Mg2BeZn2Te5 (I-4m2); r2SCAN meta-GGA; volume: 29.3 Å³/atom
Hf$_2$Ga$_3$ (Cmcm), +1.5% axial strain in the [010] direction; PET-OMat-S (machine-learned potential); volume: 18.0 Å³/atom; vs measured: unstrained Hf2Ga3 (Fdd2): volume = 17.53 Å³/atom (diffraction)
VMn$_3$ (Pm$\bar{3}$m); DFT (PBEsol); volume: 11.0 Å³/atom
C$_8$H$_{10}$ (Pbca), -4.5% biaxial strain parallel to (100); r²SCAN+D3(BJ) (remark: doubtful: two programs disagree under rVV10); volume: 8.8 Å³/atom; vs measured: unstrained C8H10 (Pbca): volume = 9.77 Å³/atom (150 K, diffraction)
Ca$_2$MnSbO$_6$ (C2/m); PET-OMat-S+D3(BJ) (machine-learned potential) (remark: not the ground state); volume: 12.0 Å³/atom
Au$_3$GaTe$_4$ (I$\bar{4}$2m); HSE06 hybrid DFT; volume: 29.9 Å³/atom
LuBiO4 (P21/c), -0.5% uniaxial strain along [001]; DFT (PBEsol); volume: 12.9 Å³/atom
Mo$_2$Al$_3$ (I4/mmm); DFT (PBEsol); volume: 15.1 Å³/atom
LuCoGaO$_4$ (Cm), P = 12 GPa; DFT (PBEsol); volume: 11.1 Å³/atom
Mo$_2$Pt$_2$S$_5$Te$_3$ (P3m1); HSE06+D3(BJ); volume: 19.2 Å³/atom
Rh$_3$GaC (Pm$\bar{3}$m); r2SCAN meta-GGA; volume: 12.9 Å³/atom
lithium persulfide (F$\bar{4}$3m); DFT (PBEsol); volume: 20.1 Å³/atom
La$_4$SnSiGe$_4$ (P4/m); DFT (PBEsol); volume: 24.4 Å³/atom
CaAl$_2$As$_2$ (P6$_3$/mmc); optB88-vdW; volume: 23.8 Å³/atom
MgZn$_2$O$_3$ (I$\bar{4}$m2), +1% biaxial strain parallel to (110); r2SCAN meta-GGA; volume: 11.9 Å³/atom
InGa3Al4N8 (P3m1); PET-MAD-S 1.6 (machine-learned potential); volume: 11.4 Å³/atom